First-principles data

Calculations on tetragonal PtNbHf2 in P4/mmm with r²SCAN yield an electronic density of states at the Fermi level N(E_F) of 0.78 per eV per atom.
Calculations on tetragonal Zn3CuPt4La2 in P-4m2 with r²SCAN yield a plasma energy of 3.93 eV, a √⟨v_F²⟩ of 5.22 ×10⁵ m/s, a ρ_0λ product of 17.8 ×10⁻¹⁶ Ω m², a lowest free-carrier plasma energy of 3.33 eV, an ω_p,max of 4.19 eV and a product of resistivity and electron mean free path along the most favourable axis of 15.8 ×10⁻¹⁶ Ω m².
Calculations on the 121Sb Mössbauer spectrum of orthorhombic CoMn2Sb in Imm2 with r²SCAN yield an isomer shift at Sb nuclei (InSb standard) of 2.47 mm/s, an eQV_zz(Sb) of -4.57 mm/s, a principal component of the electric field gradient at the antimony site of 10.4 ×10²¹ V/m² and a Sb-site field-gradient asymmetry parameter of 0.08.
With r²SCAN, we obtain for Zn2SiO4 in Pbca a mean atoms-in-molecules (AIM) basin volume for Zn of 10.5 Å^3, a mean atoms-in-molecules (AIM) basin volume for Si of 2.8 Å^3 and a mean atoms-in-molecules (AIM) basin volume for O of 14.2 Å^3.
Calculations on tetragonal PdFeTi2Sb2 in I-42d with r²SCAN yield a density of states effective mass for electrons of 2.8 m_e, an effective density of states in the conduction band at room temperature of 1.2e+20 cm^-3, a gap to the next-higher conduction band in the same spin channel of 0.00 eV, an absolute energy difference between the majority- and minority-spin conduction band edges of 0.01 eV, an effective mass of holes of 1.2 m_e and an effective hole mass for density of states calculations of 2.9 m_e.
Calculations on Fe8N in I4/mmm with r²SCAN yield an electronic density of states at the Fermi level N(E_F) of 0.36 per eV per atom.
With r²SCAN, we obtain for orthorhombic CrTaSi in Pnma a Ta 5d projected DOS at the Fermi level (states/eV per Ta atom) of 0.27, a Cr 3d projected DOS at the Fermi level (states/eV per Cr atom) of 0.32 and a Si 3p projected DOS at the Fermi level (states/eV per Si atom) of 0.044.
Calculations on trigonal CrPbNaCl6 in P-31c with r²SCAN+U+rVV10 yield a mean atoms-in-molecules (AIM) charge on Na of 0.90 e, a mean atoms-in-molecules (AIM) charge on Pb of 1.35 e, a mean atoms-in-molecules (AIM) charge on Cr of 1.68 e and a mean atoms-in-molecules (AIM) charge on Cl of -0.65 e.
Calculations on triclinic PdCuLi2Cl6 in P1 with r²SCAN yield a formation energy from the elements of -1.2 eV atom⁻¹.
Calculations on monoclinic NbZrSe4 in P2/m with r²SCAN+rVV10 yield a mean atoms-in-molecules (AIM) basin volume for Zr of 13.2 Å^3, a mean atoms-in-molecules (AIM) basin volume for Nb of 13.7 Å^3 and a mean atoms-in-molecules (AIM) basin volume for Se of 28.7 Å^3.
With r²SCAN, we obtain for tetragonal In2HfMg in P4/mmm a B_0 of 82 GPa.
With r²SCAN, we obtain for YScZn2 in Fm-3m a lightness in the CIE L*a*b* color space of 74, a redness (a*) of 5, a CIELAB b* (+ yellow, − blue) of 4 and a C*_ab of 6.
With r²SCAN, we obtain for orthorhombic Zn2PtMgAc in Imm2 a 450 nm reflectance of 56 %, a 550 nm reflectance of 56 %, a 633 nm reflectance of 72 % and a 650 nm reflectance of 73 %.
With r²SCAN+rVV10, we obtain for cubic Ga2Ba6NF in Fm-3m an interband contribution to ε_2 at 0.5 eV of 28, an interband contribution to ε_2 at 0.75 eV of 12, an interband contribution to ε_2 at 1 eV of 11, an interband contribution to ε_2 at 1.25 eV of 11, an interband contribution to ε_2 at 1.5 eV of 11 and an interband contribution to ε_2 at 2 eV of 9.8.
Calculations on rhombohedral Pd3NiSb8 in R-3 with r²SCAN yield an interband contribution to ε_2 at 3 eV of 19 and an interband contribution to ε_2 at 5 eV of 5.6.
Calculations on Cs2RbMgH5 in Immm with r²SCAN yield an energy separation ΔE to the next valence band of 0.32 eV.
Calculations on monoclinic CoCuRb2Cl6 in C2/m with r²SCAN+U yield an effective mass of holes normal to the (100) plane of 0.49 m_e, a c-axis hole mass m_h,c of 2.2 m_e and a hole effective mass along the b axis of 2.4 m_e.
With r²SCAN, we obtain for cubic TcEuSrH6 in F-43m a mean atoms-in-molecules (AIM) basin volume for Sr of 17.8 Å^3, a mean atoms-in-molecules (AIM) basin volume for Eu of 19.4 Å^3, a mean atoms-in-molecules (AIM) basin volume for Tc of 16.9 Å^3 and a mean atoms-in-molecules (AIM) basin volume for H of 8.9 Å^3.
With r²SCAN+rVV10, we obtain for C10H16FeN6O2 in Cc a formation energy from the elements of -0.1 eV atom⁻¹.
Calculations on tetragonal MnKCs2Cl6 in I4/mmm with r²SCAN+U+rVV10 yield a formation energy from the elements of -1.9 eV atom⁻¹.
With r²SCAN, we obtain for Y2CoNiGe4 in Amm2 a mean atoms-in-molecules (AIM) charge on Y of 1.71 e, a mean atoms-in-molecules (AIM) charge on Co of -0.57 e, a mean atoms-in-molecules (AIM) charge on Ni of -0.59 e and a mean atoms-in-molecules (AIM) charge on Ge of -0.56 e.
Calculations on orthorhombic RbHTe in Amm2 with r²SCAN+rVV10 yield a Rb 4p orbital occupancy per atom of 6.0, a centre of gravity of the occupied Rb 4p states with respect to the top of the valence band of -11.28 eV, a H 1s orbital occupancy per atom of 1.0, a centre of gravity of the occupied H 1s states with respect to the top of the valence band of -7.29 eV, a Te 5s orbital occupancy per atom of 1.8 and a centre of gravity of the occupied Te 5s states with respect to the top of the valence band of -10.13 eV.
Calculations on ZrCo2Si2 in I4/mmm with r²SCAN yield a calculated band gap of 0.0 eV.
Calculations on monoclinic Zn11PdZr in C2/m with r²SCAN yield a spectral width of the hyperbolic regime of 0.00 eV and an interband ε_2 averaged over 800–2500 nm of 46.
With r²SCAN+rVV10 shifted to the HSE06 gap, we obtain for triclinic AgTeSe in P1 a n (λ = 589 nm, E at 26° to a) of 3.32, a principal refractive index at 589 nm (21° from b) of 3.74 and an index of refraction at 589 nm for light polarized 49° from the c-axis of 4.96.
Calculations on monoclinic KFeS2O9 in P21/m with r²SCAN+U yield an O 2p orbital occupancy per atom of 4.8 and a centre of gravity of the occupied O 2p states with respect to the top of the valence band of -4.15 eV.
Experimentally, In2Na2GeSe6 (Cc) has a volume of 28.33 Å³/atom (293 K, diffraction). Calculations on monoclinic In2Na2GeSe6 in Cc with r²SCAN+rVV10 yield a cell volume per atom of 28 Å³ per atom.
Calculations on RbCeIn2I6 in R3 with HSE06 yield a calculated lowest direct bandgap of 3.03 eV.
Calculations on La2Mg12Ag7 in P-6 with r²SCAN yield a calculated band gap of 0.0 eV.
Calculations on BaNi3Ga2 in C2/m with r²SCAN yield a principal component of the electric field gradient at the barium site of -12.7 ×10²¹ V/m², a Ba-site field-gradient asymmetry parameter of 0.33, a magnitude of C_Q(Ba) of 72.4 MHz and a highest zero-field quadrupole resonance frequency of the Ba nuclei of 36.8 MHz.
With r²SCAN, we obtain for tetragonal ordered Ta0.2Nb0.8Mo in P4/mmm an interband contribution to ε_2 at 3 eV of 21 and an interband contribution to ε_2 at 5 eV of 20.
With r²SCAN, we obtain for hexagonal In3Ag2CuMg3 in P-62m a formation energy from the elements of -0.2 eV atom⁻¹.